Simulation summary

Co2FeGe (space group Cmcm, #63); r2SCAN meta-GGA; maximum local magnetic moment 3.13 μB; saturation magnetization 1.49 T; spin polarization ratio at the Fermi energy (absolute value) 60 %; E(lowest non-FM order) − E(FM) 72 meV per magnetic atom [measured: Co2FeGe (Fm-3m): saturation moment per atom 1.525 μB (polycrystal, magnetometry)]
CeCl6Mn (space group P2/c, #13); HSE06 hybrid DFT; maximum local magnetic moment 4.48 μB; saturation magnetization 0.00 T; E(lowest non-FM order) − E(FM) -8 meV per magnetic atom
K3Mo2Nb2O12Sr (space group Fdd2, #43); r2SCAN meta-GGA; maximum local magnetic moment 0.50 μB; saturation magnetization 0.00 T; spin polarization ratio at the Fermi energy (absolute value) 0.00 %; E(lowest non-FM order) − E(FM) -14 meV per magnetic atom
Cu3NiO5 (space group P63/mmc, #194); r²SCAN+U; maximum local magnetic moment 1.52 μB; saturation magnetization 0.08 T; spin polarization ratio at the Fermi energy (absolute value) 81 %; E(lowest non-FM order) − E(FM) -79 meV per magnetic atom
Sc3Co4Pd2In3 (space group I4/mmm); r2SCAN meta-GGA; maximum local magnetic moment 1.44 μB; saturation magnetization 0.00 T; spin polarization ratio at the Fermi energy (absolute value) 0.00 %; E(lowest non-FM order) − E(FM) -75 meV per magnetic atom
GaInNi2O5 (space group C2/m, #12); r²SCAN+U; maximum local magnetic moment 1.68 μB; saturation magnetization 0.00 T; E(lowest non-FM order) − E(FM) -64 meV per magnetic atom
H3HfMn3SiTi (space group P63mc, #186); DFT (PBEsol); maximum local magnetic moment 1.19 μB; saturation magnetization 0.00 T; spin polarization ratio at the Fermi energy (absolute value) 0.00 %; E(lowest non-FM order) − E(FM) -5 meV per magnetic atom
CuFeGaO5Rh (space group P3m1, #156); r²SCAN+U+rVV10; maximum local magnetic moment 4.03 μB; E(lowest non-FM order) − E(FM) -10 meV per magnetic atom
CoRu3 (space group P63/mmc, #194); r2SCAN meta-GGA; maximum local magnetic moment 1.34 μB; saturation magnetization 0.00 T; spin polarization ratio at the Fermi energy (absolute value) 0.00 %; E(lowest non-FM order) − E(FM) -36 meV per magnetic atom
AsMn2Ni2Si (space group Pmc21, #26); r2SCAN meta-GGA; maximum local magnetic moment 3.64 μB; saturation magnetization 1.06 T; spin polarization ratio at the Fermi energy (absolute value) 62 %; E(lowest non-FM order) − E(FM) 23 meV per magnetic atom
GaTi3O6 (space group I-42d); r²SCAN+U; maximum local magnetic moment 0.66 μB; saturation magnetization 0.00 T; E(lowest non-FM order) − E(FM) -43 meV per magnetic atom
Fe2Al3 (space group I4/mmm); r2SCAN meta-GGA; maximum local magnetic moment 1.23 μB; saturation magnetization 0.00 T; spin polarization ratio at the Fermi energy (absolute value) 0.00 %; E(lowest non-FM order) − E(FM) -76.5 meV per magnetic atom
FrNaO8Rb2Ru2 (space group P-3m1, #164); r2SCAN meta-GGA; maximum local magnetic moment 0.78 μB; saturation magnetization 0.00 T; E(lowest non-FM order) − E(FM) -5 meV per magnetic atom
Au2BaNbS4 (space group P1, #1); r2SCAN meta-GGA; maximum local magnetic moment 0.26 μB; saturation magnetization 0.00 T; spin polarization ratio at the Fermi energy (absolute value) 0.00 %
Mn3O16Si6 (space group P1, #1); r²SCAN+U+rVV10; maximum local magnetic moment 4.18 μB; saturation magnetization 0.00 T; E(lowest non-FM order) − E(FM) -41 meV per magnetic atom
CrFeLi2O4 (space group I-4m2, #119); r²SCAN+U; maximum local magnetic moment 3.94 μB; saturation magnetization 0.00 T; E(lowest non-FM order) − E(FM) -129 meV per magnetic atom
LiCu4AlO8 (space group F-43m); r²SCAN+U; maximum local magnetic moment 0.99 μB; saturation magnetization 0.00 T; E(lowest non-FM order) − E(FM) -6 meV per magnetic atom
GeO12Pr2PtRu2 (space group P312, #149); r²SCAN+rVV10 (remark: 4f moments left out); maximum local magnetic moment 1.57 μB; saturation magnetization 0.00 T; E(lowest non-FM order) − E(FM) -15 meV per magnetic atom
cubic NiS2; r2SCAN meta-GGA; maximum local magnetic moment 1.31 μB; saturation magnetization 0.00 T; E(lowest non-FM order) − E(FM) -90 meV per magnetic atom [measured: ordered moment 1.2 μB (pyrite, for Ni, antiferromagnetic moment)]
IrLa2MnN4 (space group P3121, #152); r2SCAN meta-GGA; maximum local magnetic moment 2.06 μB; saturation magnetization 0.20 T; spin polarization ratio at the Fermi energy (absolute value) 83 %; E(lowest non-FM order) − E(FM) 83 meV per magnetic atom
Ga2S6V3 (space group P-3, #147); r²SCAN+rVV10; maximum local magnetic moment 2.09 μB; saturation magnetization 0.00 T; E(lowest non-FM order) − E(FM) -151 meV per magnetic atom
AlFeNi2O8V2 (space group C2/m, #12); r²SCAN+U; maximum local magnetic moment 3.93 μB; saturation magnetization 0.41 T; E(lowest non-FM order) − E(FM) -83 meV per magnetic atom
Pd5V (space group P4/mmm, #123); r2SCAN meta-GGA; maximum local magnetic moment 1.62 μB; saturation magnetization 0.00 T; spin polarization ratio at the Fermi energy (absolute value) 0.00 %; E(lowest non-FM order) − E(FM) -52 meV per magnetic atom
Y2FeS5 (space group P21/c); r²SCAN+rVV10; maximum local magnetic moment 3.51 μB; saturation magnetization 0.00 T; E(lowest non-FM order) − E(FM) -221 meV per magnetic atom